Ag2Ga2La in I4/mmm, No. 139 by r2SCAN meta-GGA => mean atomic volume 21.1 Å^3/atom
Al6SrZn4 in P-6m2, No. 187 by r2SCAN meta-GGA => mean atomic volume 17.8 Å^3/atom
Au4Li3Ni2 in C2/m, No. 12 by HSE06 hybrid DFT => mean atomic volume 14.4 Å^3/atom
Au2MnSn in Fm-3m, No. 225 by DFT-LDA => mean atomic volume 17.4 Å^3/atom
C2CaFe2 in I4/mmm, No. 139 by r2SCAN-L => mean atomic volume 11.8 Å^3/atom
Lu6O6SeS2 in P-31m by DFT (PBEsol) => mean atomic volume 15.4 Å^3/atom
GaPPd5 in P4/mmm, No. 123 by AM05 => mean atomic volume 14.4 Å^3/atom
CuNpOP in P4/nmm, No. 129 by DFT (PBEsol) => mean atomic volume 13.9 Å^3/atom [observed: volume = 14.57 Å³/atom (100 K, diffraction)]
UAl3 in Pm-3m, +2.25% uniaxial strain along [001] by r2SCAN meta-GGA (remark: not the ground state) => mean atomic volume 20.0 Å^3/atom [observed: unstrained UAl3 (Pm-3m): volume = 19.23 Å³/atom (diffraction)]
Ge3NiPt2Zr3 in P3m1, No. 156, (11-20) biaxial strain, ε = -0.5% by r2SCAN+SOC => mean atomic volume 18.5 Å^3/atom
Cr6PSn in Pm-3, No. 200 by r2SCAN meta-GGA => mean atomic volume 12.3 Å^3/atom
AlBaIrZr in F-43m, No. 216 by HSE06 hybrid DFT => mean atomic volume 20.4 Å^3/atom
CoPd2Pt in I-4m2, No. 119 by EAM (force field) => mean atomic volume 13.8 Å^3/atom
Hf4S10Sn in C2/m, No. 12 by r2SCAN+D3(BJ) => mean atomic volume 22.4 Å^3/atom
Hf4Se5SnTe5 in P3m1, No. 156 by r2SCAN+rVV10 => mean atomic volume 28.4 Å^3/atom
As3Mo2P5W2 in Cm, No. 8, at 1.5 gigapascals by DFT (PBEsol) => mean atomic volume 15.2 Å^3/atom